Simulation summary

ZrNbAs2 (space group P63mc, No. 186)
functional: HSE06
volume: 19.0 Å³ per atom

Rb4STe (space group R-3m)
functional: PBEsol
volume: 43.7 Å³ per atom

TlGeP (space group P3m1)
functional: r2SCAN+SOC
volume: 25.8 Å³ per atom

ZrCr2SiC4 (space group P3m1)
functional: r²SCAN
volume: 11.6 Å³ per atom

rocksaline MgMoN2
functional: PET-MAD-S 1.6+D3(BJ) (machine-learned potential)
volume: 9.5 Å³ per atom
observed: volume 9.68 Å³/atom (298 K, diffraction)

ScZnRhO4 (space group Imma), +1.5% biaxial strain in the (100) plane
functional: r2SCAN+D3(BJ)
volume: 11.4 Å³ per atom

Fe2Pd7 (space group Fmmm, No. 69)
functional: r²SCAN
volume: 14.5 Å³ per atom

CdZnS2 (space group R3m)
functional: vdW-DF-C09
volume: 22.3 Å³ per atom

Ba3S2Se (space group P-3m1)
functional: PBEsol
volume: 33.0 Å³ per atom

Ta9Sn2Pb (space group C2/m, No. 12), (100) plane strained biaxially by -2.4%
functional: PET-OMAD-S (machine-learned potential)
volume: 18.2 Å³ per atom

In2Al4AsSb5 (space group P3m1, No. 156)
functional: Hartree-Fock
volume: 31.2 Å³ per atom

MgPb3SnS5 (space group R3m, No. 160), -3.6% [0001] uniaxial strain
functional: HSE06
volume: 24.0 Å³ per atom